Crystal, Space group, Case, Functional, Remark, Result, expt.
Bi3Al3Mo2Se13 (bismuth aluminum molybdenum selenide), P312, spin-restricted, HSE06+D3, -, volume 23 Å³ per atom, -
Na3Sr2GaAs2Te2, Ibam, neutral Te vacancy, r2SCAN+rVV10, -, vacancy-induced change in total magnetic moment 0.00 μ_B, -
CaLuAlO4, Pnma, -, "an estimate of Ce³⁺'s light (r2SCAN+U ΔSCF and a learned potential's force constants, scaled to measurement)", -, est. Ce(III) 5d-to-4f transition energy in emission 2.01 eV, -
Fe-Pt-Au compound Fe4Pt3Au, I4/mmm, (213) surface plane, r2SCAN meta-GGA, -, surface energy per unit area 2.0 J/m^2, -
ordered CdSn0.5Si0.5P2 (101) surface, I-4, -, r2SCAN meta-GGA, -, surface energy per unit area 0.8 J/m^2, -
EuGa3Nb12O35F, P1, -, r2SCAN meta-GGA, -, formation energy -2.7 eV per atom, -
Heusler Co2MnSb, -, -, r2SCAN meta-GGA, -, incompressibility 182 GPa, -
Na4V2O7 (sodium vanadium oxide), P212121, -, "derived from HSE06, and from the study of self-trapping (r2SCAN, with the carrier's self-interaction removed), with any spin-orbit correction", -, computed band gap (including any spin-orbit correction) minus the self-trapped electron level depth 3.17 eV, -
ordered CuGa0.5Al0.5Te2, I-4, -, r2SCAN meta-GGA, -, net magnetization 0.0 Bohr magnetons per atom, -
MoSi2-type Zr2Pd, I4/mmm, (107) surface, r2SCAN meta-GGA, -, surface energy per unit area 1.8 J/m^2, -
MgB16N16, P2/m, -, r2SCAN meta-GGA, -, net magnetization 0.0 Bohr magnetons per atom, -
Li-Cu-Al compound LiCu2Al, Fm-3m, -, r2SCAN meta-GGA, -, shear modulus μ 49.5 GPa; Young's modulus (Y) 127 GPa, -
Ba2WO5, Pnma, interstitial H, "the study of a defect (r2SCAN, against HSE06's band edges, with one trapped carrier's self-interaction removed)", -, defect formation energy at mid-gap under the most favorable growth conditions -0.03 eV, -
ScZr2TlC2S2, R3m, -, r2SCAN meta-GGA, -, computed E_gap 0.0 eV, -
Na2ZnTiSe4 (sodium zinc titanium selenide), I-42m, -, r2SCAN+rVV10, -, formation energy -1.1 eV per atom, -
RhIr3Ge4 (rhodium iridium germanide), Pm, -, r2SCAN meta-GGA, -, shear modulus μ 66 GPa; Young's modulus (Y) 175 GPa, -
RhVO4 (rhodium vanadium oxide), I41md, (100) surface plane, r2SCAN meta-GGA, -, surface energy per unit area 0.7 J/m^2, -
Sr2TiGeO6, Fm-3m, -, HSE06 hybrid DFT, -, computed E_gap 4.5 eV, -
Ba-Mg-Au compound Ba3MgAu5, P-62m, -, r2SCAN meta-GGA, -, formation energy -0.8 eV per atom, -
BiTeSe (20-1) surface, C2/m, -, r2SCAN+rVV10, -, surface energy per unit area 0.2 J/m^2, -
Zr3PbC2, P63/mmc, -, r2SCAN meta-GGA, -, mean surface energy of the equilibrium morphology 1.77 J/m^2; dominant facet family's share of the equilibrium crystal shape (ECS) area 38 %; flatness of the Wulff construction 1.03; Wulff shape elongation 1; sphericity of the Wulff shape 0.93; formation energy of a 5 nm nanoparticle -0.656 eV per atom, -
Nb3V9Au6C8 (niobium vanadium gold carbide), P31m, -, r2SCAN meta-GGA, -, incompressibility 202 GPa, -
LiBeGaAs2 (lithium beryllium gallium arsenide), P-4m2, (101) surface plane, r2SCAN meta-GGA, may be polar, surface energy per unit area 0.9 J/m^2, -
K2Mo3O10 (potassium molybdenum oxide), C2/c, -, r2SCAN0, -, computed min. direct gap 6.08 eV; density 3.61 g/cm³; energy relative to competing phases -4 meV/atom, "density 3.64 g/cm³ (single crystal, X-ray density, X-ray diffraction)"
ordered Ta0.75Nb0.25As, Pmm2, -, r2SCAN meta-GGA, -, formation energy -0.7 eV per atom, -
Si39C41, P-42m, -, r2SCAN meta-GGA, -, net magnetization 0.0 Bohr magnetons per atom, -
RbWO3, Pm-3m, -, r2SCAN+rVV10, -, shear modulus μ 146 GPa; Young's modulus (Y) 361 GPa, -
monoclinic SrNb2O6, -, -, HSE06 hybrid DFT, -, computed min. direct gap 4.53 eV; computed electronic band gap Eg with SOC included 4.53 eV, "band gap 4.18 eV (powder, UV-vis diffuse reflectance absorption edge)"
Cu2Ga2Si3P4Se4, P-4, -, HSE06 hybrid DFT, -, volume 20 Å³ per atom, -
CaSiP2, I-42d, -, HSEsol, -, computed min. direct gap 2.12 eV; density 2.56 g/cm³; energy relative to competing phases 38 meV/atom, -
rock-salt LaAs, Fm-3m, -, r2SCAN meta-GGA, -, formation energy -1.8 eV per atom, formation enthalpy -73 kcal/mol (NaCl structure)
BaCa(O2)2, P21/c, (001) surface, r2SCAN meta-GGA, -, surface energy per unit area 0.6 J/m^2, -